crystal  space group  system  method  work function φ [eV]  experiment
YPt  Pm-3m  (211) surface  r²SCAN+rVV10  3.2  -
orthorhombic HfTiZnN  Cmcm, orthorhombic  (0 1 0)-oriented surface  r2SCAN  4.8  -
platinum  -  (1 1 1)-oriented surface  r²SCAN+rVV10  5.8  work function 5.91 eV (single crystal, (111) face, from a critical review of measurements)
CsCl-type YIn  -  (2 1 1)-oriented surface  r2SCAN  3.3  -